DFT results

| formula | space group | system | theory | remark | calculated band gap [eV] | measured |
|---|---|---|---|---|---|---|
| Rb2ScAgBr6 | P4/mmm | P4/mmm order with 33% unlike pairs | PBE | - | 0.0 | - |
| WSSe | P-6m2, no. 187 | +2.4% biaxial (0001) strain at constant perpendicular cell length | GFN1-xTB (tight binding) | doubtful: so small a gap may close between the k-points | 0.1 | WSSe (P3m1): optical gap 1.9 eV (film, 1 layer, 0 K, photoluminescence) |